When the copper gallium indium oxide Cu2GaInO4 (P-3m1, #164) is calculated with DFT-r2SCAN, the formation energy per atom is -1.36 eV/atom.
When an atomically thin sheet of WSeTe (+0.75% uniaxial strain along a shortest lattice vector) is calculated with CHGNet 0.3.0 (machine-learned potential), the energy difference ΔE with respect to the unstrained lattice is 0.330 meV/atom and the in-plane uniaxial stress (+ tensile, − compressive) is 0.416 N/m.
We ran DFT-PBE on intermetallic PbGa (R-3m, #166) and found that its ρ is 8.679 g/cm³, its average nearest-neighbor distance is 3.246 Å, its unit-cell edge length a is 3.457 Å, its unit-cell parameter c is 15.36 Å and its minimum nearest-neighbour distance for Pb is 3.246 Å.
When Sn3Ge2SiN8 (Pm, #6) (+1.5% uniaxial strain along [100], other dimensions held) is calculated with DFT-PBE, the electron band mass is 0.19 m_e.
As measured, KO3Br (R3m) has a volume of 16.95 Å³/atom (diffraction). When KO3Br (R3m) is calculated with PET-OMat-S (machine-learned potential), the mean atomic volume is 18.9 Å3/atom.
When a sheet of BiSbSe3 is calculated with DFT-PBE, the electron band mass is 0.12 m_e.
We ran rev-vdW-DF2 on Ge2Sc2Te5 (P-3m1, #164) (+2% biaxial strain in the (0001) plane) and found that its mean atomic volume is 29.3 Å3/atom.
We ran DFT-PBEsol on intermetallic NiAg (R-3m, #166) and found that its mean atomic volume is 13.5 Å3/atom.
When Mg3CdZn2O6 (Pm) is calculated with vdW-DF-cx, the formation energy per atom is -2.08 eV/atom.
We ran HSE06@PBE on CaFCl (P63/mmc, #194) (+1.5% uniaxial strain along [1-100], other dimensions held) and found that its calculated energy band gap is 7.12 eV.
When SnGeTe2 (P4mm, #99) is calculated with rVV10, the formation energy per atom is 0.02 eV/atom.
We ran DFT (LDA) on the iridium gold nitride IrAu3N (Pm-3m, #221) (on the lattice of IrCu3N) and found that its average DOS within approximately ±0.2 eV of the Fermi level is 0.376 states/eV per atom.
We ran MACE-MPA-0 (machine-learned potential) on intermetallic MnFe3 (C2/m, #12) and found that its mean atomic volume is 10.7 Å3/atom.
We ran DFT-PBEsol on LaYS3 (P3m1) (remark: doubtful) and found that its electron band mass is 0.62 m_e.
We ran SevenNet-l3i5 (machine-learned potential) on a sheet of SnP2S6 (+2% biaxial strain in its plane) and found that its energy difference ΔE with respect to the unstrained lattice is 3.615 meV/atom and its mean normal membrane stress (tension positive) is 0.755 N/m.
When GeSi4C (Imm2) (+2% uniaxial strain along [001], other dimensions held) is calculated with DFT (LDA), the average DOS within approximately ±0.2 eV of the Fermi level is 0.061 states/eV per atom, the energy difference ΔE with respect to the unstrained lattice is 4.004 meV/atom and the uniaxial normal stress (compression negative) is 3.840 GPa.
We ran DFT-PBEsol on the lanthanum gold silver antimonide La2AuAgSb4 (P-4m2, #115) and found that its average DOS within approximately ±0.2 eV of the Fermi level is 0.281 states/eV per atom.
We ran DFT (LDA) on an atomically thin sheet of indium gallium selenide InGaSe2 (remark: doubtful) and found that its electron affinity is 4.59 eV.
Experimentally, As2O4 (phase not stated) has a formation enthalpy of -734.3 kJ/mol (298 K). When AsO2 (P42/mnm, #136) is calculated with MACE-MPA-0 (machine-learned potential), the formation energy per atom is -1.03 eV/atom.
When Cu2AsCl (P-6m2, #187) (at 4 GPa) is calculated with DFT (LDA), the average DOS within approximately ±0.4 eV of the Fermi level is 0.274 states/eV per atom.
We ran revTPSS on the indium gold phosphide InAuP2 (P-4m2, #115) and found that its average DOS within approximately ±0.2 eV of the Fermi level is 0.196 states/eV per atom and its Fermi-surface average of vF is 6.272 10⁵ m/s.
We ran PET-OMAD-S (machine-learned potential) on B2NP (R3m, #160) (-1.5% biaxial strain in the (0001) plane) (remark: without LO-TO splitting) and found that its highest Γ-point phonon frequency is 999 cm^-1.
When K3Na3CoO4 (P63mc) is calculated with PBE+U, the magnetic moment per atom is 0.27 Bohr magnetons per atom.
When Mo4S3Se4Te (Cm, #8) (+0.8% uniaxial strain along [010]) is calculated with PBE+D3(BJ), the hole effective mass (harmonic mean over directions) is 0.957 m_e, the energy difference ΔE with respect to the unstrained lattice is 0.627 meV/atom and the uniaxial normal stress (compression negative) is 1.408 GPa.